Computed values

Within PBEsol, AuAg3In2 (space group P-6m2) (on the lattice of AuCu3In2) is found to have a theoretical energy band gap of 0.00 eV.
Within HSE06, Cd₂AsCl (space group P3m1) (at 4.5 GPa) is found to have a theoretical energy band gap of 0.00 eV.
Within PBE, rhombohedral BiAlO₃ is found to have a theoretical energy band gap of 2.89 eV.
A sheet of ZrSnSe4 (-0.75% biaxial strain in its plane) was studied in HSE06, where its theoretical energy band gap equals 0.30 eV.
Mn2HgTe3 (space group I-4m2) (spins ferromagnetic) was studied in PBEsol, where its theoretical energy band gap equals 0.00 eV.
Within PBE0, CdI2-type tin(IV) selenide (-1.2% biaxial strain in the (0001) plane) is found to have a theoretical energy band gap of 1.67 eV. In experiments on unstrained SnSe2 (P-3m1), the band gap is 1.23 eV (piezoreflectance and absorption).
Within HSE06, SrTiO₃ (STO) (space group P6₃/mmc) is found to have a theoretical energy band gap of 3.33 eV. Experimentally, SrTiO3 (perovskite) has a band gap of 3.2 eV (approximate value).
Within PBE0@PBE, stishovite (SiO2) (space group P42/mnm) is found to have a theoretical energy band gap of 8.26 eV. Experiment gives SiO2 (P42/mnm) an optical gap of 8.75 eV (single crystal, 290 K, optical absorption threshold).
Within HSE06@PBE, ZrRuN₂ (space group R3̄m) is found to have a theoretical energy band gap of 1.66 eV.
Within GFN1-xTB (tight binding), HfTi₃O₈ (space group P4̄m2) is found to have a theoretical energy band gap of 1.51 eV.
CsCl-type LiHg (space group Pm-3m) was studied in RPBE, where its theoretical energy band gap equals 0.00 eV.
BaSrZr2O6 (space group Amm2) was studied in PBE, where its theoretical energy band gap equals 3.36 eV.
Ge (space group Ia-3) (-1.5% biaxial strain in the (110) plane) was studied in PBEsol, where its theoretical energy band gap equals 0.00 eV.
Within GW (G0W0 from LDA), HfTiO₄ (hafnium titanate) (space group P4̄m2) (on the lattice of HfZrO4) is found to have a theoretical energy band gap of 3.48 eV. Measurements on HfTiO4 (orthorhombic, Pbcn) find an optical gap of 3.42 eV (film, as deposited, indirect allowed transition, XPS Hf:Ti 0.48:0.52, optical absorption).
Within HSE06, Cd4Bi6ICl (space group C2) is found to have a theoretical energy band gap of 0.79 eV.
Within PBE, a sheet of Cd2ClBr3 is found to have a theoretical energy band gap of 3.28 eV.
Ga2AlN3 (space group Imm2) was studied in MS2, where its theoretical energy band gap equals 2.66 eV. As measured, Ga2AlN3 (alloy, P63mc) has a band gap of 4.09 eV (film, photoluminescence peak).
Within WC, WNbS2Se2 (space group P3m1) is found to have a theoretical energy band gap of 0.00 eV.
Within HSE06@PBE, PI3 (space group P63) is found to have a theoretical energy band gap of 2.76 eV.
Cd₂SeS (space group F4̄3m) was studied in PBE, where its theoretical energy band gap equals 0.66 eV.
Within HSE06, Bi₂SSeTe (space group P2₁/m) is found to have a theoretical energy band gap of 0.59 eV.
Within HSE06@PBE, YNbO₄ (yttrium niobate) (space group Cmmm) (at 4.5 GPa) is found to have a theoretical energy band gap of 4.35 eV. Experiment gives YNbO4 (monoclinic fergusonite, C2/c) at ambient pressure a band gap of 4.55 eV (powder, UV-vis diffuse reflectance).
Within LAK, HfMoO₅ (space group Pm) is found to have a theoretical energy band gap of 0.99 eV.
Within HSE06@PBE, alpha-Ga2O3 (space group R-3c) (-1% biaxial strain in the (0001) plane) is found to have a theoretical energy band gap of 4.56 eV. Measurements on unstrained Ga2O3 (α, corundum, R-3c) find a band gap of 5.1 eV.